Calculated properties

galena (PbS) (Fm-3m), +1.5% shear strain between [110] and [001] by rVV10 (remark: without LO-TO splitting) => highest-frequency Γ mode without LO–TO splitting 67 cm-1; vs measured: unstrained PbS (Fm-3m): highest zone-centre phonon = 65 cm⁻¹ (at 300 K)
Sr2AuAl (R3m) by PET-OMat-S (machine-learned potential) (remark: without LO-TO splitting) => highest-frequency Γ mode without LO–TO splitting 244 cm-1